DFT results

| Formula | Symmetry | Case | expt. | Method | Remark | Result |
|---|---|---|---|---|---|---|
| Ba₃Mo₂O₅N₂ | No. 139 | - | - | r²SCAN linear response, Monte Carlo | - | Néel temperature from linear-response theory 191 K |
| Th₃Zr₂Pt₅Sn₅ | No. 156 | - | - | r2SCAN meta-GGA | - | total magnetic moment per atom 0.00 Bohr magnetons per atom |
| CsEr₂Cl₇ | No. 5 | - | - | vdW-DF3-opt2 | - | mass density 4.05 g cm⁻³; energy above the convex hull of competing phases 49 meV per atom |
| Na2FeO3 | Cmc21 | - | - | r2SCAN meta-GGA | - | mass density 2.98 g cm⁻³; E_coh 4.18 eV atom⁻¹ |
| LaIr₂Ge₂ | No. 139 | - | LaIr2Ge2 (P4/nmm): band gap 0 eV (a metal, no gap) | r2SCAN meta-GGA | - | calculated band gap E_g 0.00 eV |
| SrNi₅ | No. 191 | - | - | r2SCAN meta-GGA | - | atomic volume 14.1 Å3/atom |
| RbTlSe₂ | No. 166 | - | - | r²SCAN+rVV10 | - | calculated band gap E_g 0.58 eV |
| Sn₄As₃ | No. 166 | - | volume 24.76 Å³/atom (diffraction) | r2SCAN meta-GGA | - | atomic volume 25.4 Å3/atom |
| TaMo₂B₂ | No. 59 | non-spin-polarized | - | DFT (PBE) | - | calculated band gap E_g 0.00 eV |
| MnSbF₈ | No. 5 | - | - | HSE06 hybrid DFT | - | calculated minimum direct energy gap 4.97 eV; mass density 3.81 g cm⁻³ |
| MgGa₄ | No. 71 | - | - | DFT (PBE) | - | bulk elastic modulus 48 GPa |
| Be₁₀Mn₃O₁₆ | No. 10 | - | - | r²SCAN+U | - | bulk elastic modulus 219 GPa |
| EuYbAs | No. 160 | - | - | r2SCAN meta-GGA | - | ΔH_f -1.01 eV atom⁻¹ |
| Ca₂Ru₃B₅ | No. 5 | - | - | DFT (PBE) | - | total magnetic moment per atom 0.00 Bohr magnetons per atom |
| CoRuF₈ | No. 2 | - | - | r2SCAN meta-GGA | the magnetic order is undecided | total magnetic moment per atom 0.00 Bohr magnetons per atom |
| silver tetrachloroaurate | No. 140 | - | - | DFT (PBE) | - | total magnetic moment per atom 0.00 Bohr magnetons per atom |